Compound  Space group  Functional  Result  measured
zirconium molybdenum boride Zr2MoB6  No. 191  r2SCAN  interband imaginary permittivity ε″ at 0.5 eV 51; interband imaginary permittivity ε″ at 0.75 eV 35; interband imaginary permittivity ε″ at 1 eV 26; interband imaginary permittivity ε″ at 1.25 eV 20; interband imaginary permittivity ε″ at 1.5 eV 21; interband imaginary permittivity ε″ at 2 eV 14  -
CSc3Si  No. 127  r2SCAN  real part ε1 of the complex permittivity for 633 nm light 8.7; Im(ε) at 633 nm 16  -
intermetallic Sr3Cu4Al4  No. 217  r2SCAN  main component Vzz of the EFG tensor at Sr -7.65 ×10²¹ V/m²; EFG asymmetry parameter η at the Sr site 0.00; magnitude of e²qQ/h at the Sr site 56.4 MHz; highest zero-field quadrupole resonance frequency of the Sr nuclei 9.40 MHz; main component Vzz of the EFG tensor at Cu -1.99 ×10²¹ V/m²; EFG asymmetry parameter η at the Cu site 0.00  -
As2La6SnTe3  No. 12  r2SCAN+rVV10  mean atomic volume 32.6 Å³/atom  -
C3N2V8  No. 12  r2SCAN  nearest-neighbour bond length d(V–N) 1.98 Å; nearest-neighbour bond length d(V–C) 2.00 Å  -
sodium uranium molybdenum oxide Na4UMo4O16  No. 88  r2SCAN+U shifted to the HSE06 gap  no(589 nm) 1.94; refractive index at 589 nm for light polarized along c 1.93  -
RbK2CrH6  Fm-3m  HSE06  calculated minimum direct energy gap 4.77 eV  -
cesium beryllium protactinium oxide Cs3Be2PaO6  No. 164  r2SCAN shifted to the HSE06 gap  no(589 nm) 1.83; refractive index at 589 nm for light polarized along c 1.82  -
intermetallic SrHfTiIr2  No. 119  r2SCAN  real part ε1 of the complex permittivity for 633 nm light 4.9; Im(ε) at 633 nm 17  -
intermetallic Sc3PdAuIn3  No. 174  r2SCAN  main component Vzz of the EFG tensor at Sc 2.62 ×10²¹ V/m²; EFG asymmetry parameter η at the Sc site 0.51; magnitude of e²qQ/h at the Sc site 13.9 MHz; highest zero-field quadrupole resonance frequency of the Sc nuclei 2.91 MHz; main component Vzz of the EFG tensor at Pd 8.05 ×10²¹ V/m²; EFG asymmetry parameter η at the Pd site 0.00  -
C13H10BrNO  P-1  r2SCAN+rVV10  effective hole mass 12° away from the [111] direction 5.6 mₑ; hole band mass in a direction inclined at 3° to [100] 6.6 mₑ; effective mass of holes at 25° to the b-axis 33 mₑ  -
lead magnesium iridium oxide Pb2MgIrO6  No. 14  HSE06  calculated minimum direct energy gap 1.17 eV  -
C13H22O  No. 2  HSE06  calculated E_gap 6.16 eV  -
copper manganese fluoride CuMn2F9  No. 12  r2SCAN  Curie transition temperature 250 K  -
CuINiO6  No. 102  r2SCAN  magnitude of the Cu spin magnetic moment with spin-orbit coupling 0.93 μ_B; magnitude of the Ni spin magnetic moment with spin-orbit coupling 1.38 μ_B  -
silver palladium fluoride AgPdF4  No. 140  HSE06  calculated minimum direct energy gap 0.85 eV  -
Sn2OClF  Cmme  r2SCAN  nearest-neighbour bond length d(Sn–O) 2.25 Å; nearest-neighbour bond length d(Sn–F) 2.47 Å; nearest-neighbour bond length d(Sn–Cl) 3.03 Å  -
C5H8N6O  No. 2  r2SCAN+rVV10  elastic constant C44 11.5 GPa; elastic constant C55 20.5 GPa; elastic constant C66 17.5 GPa; elastic constant C14 2.5 GPa; elastic constant C15 -4.5 GPa; elastic constant C16 23.8 GPa  -
ScMgPt2  P4/mmm  r2SCAN  L* (CIELAB colour) 83; CIE a* -1; colour coordinate b* 8; C* (CIELAB color) 8  -
lead sesquioxide  No. 63  r2SCAN+rVV10  mean atomic volume 15.0 Å³/atom  Pb2O3 (P21/c): volume 15.28 Å³/atom (diffraction)
scandium palladium silicide Sc3Pd2Si4  No. 12  r2SCAN  interband imaginary permittivity ε″ at 0.5 eV 51; interband imaginary permittivity ε″ at 0.75 eV 34; interband imaginary permittivity ε″ at 1 eV 28; interband imaginary permittivity ε″ at 1.25 eV 24; interband imaginary permittivity ε″ at 1.5 eV 21; interband imaginary permittivity ε″ at 2 eV 20  -
F5Mn3O  No. 1  r2SCAN+U  calculated energy gap for the semiconducting spin direction 4.26 eV  -
Ba2SnSe3F2  Pnma  r2SCAN+rVV10  mh* along c 0.77 mₑ; hole effective mass along [100] 1.2 mₑ; m*h,b 16 mₑ  -
NbNiRhIr  Pmmm  r2SCAN  interband imaginary permittivity ε″ at 3 eV 33; interband imaginary permittivity ε″ at 5 eV 8.4  -